Computed values

Crystal	Symmetry	System	Method	Volume [Å³ per atom]	expt.
monoclinic Fe-Co-Pd-Pt compound Fe3CoPdPt	P2/m	(2,2) superlattice	EAM (force field)	12	-
HfTiCu3	P4mm	1 + 1 superlattice	PBEsol	14	-
orthorhombic AuAgCuPt2Ba	Cccm	(1,1) superlattice	PET-OMAD-S (machine-learned potential)	19	-
hcp Ag	P63/mmc	-	r2SCAN	17	volume = 17.81 Å³/atom (diffraction)
beta-Cr2N	-	-	HSE06	9	volume = 9.97 Å³/atom (diffraction)
tetragonal Sc2Ti2GaGe (scandium titanium gallium germanide)	P4mm	(1,1) superlattice	PBEsol	18	-
MoW	P4/mmm	3 + 3 superlattice	OFR2	16	-
CoCuF4	P-421m	2 + 2 superlattice	r2SCAN	11	-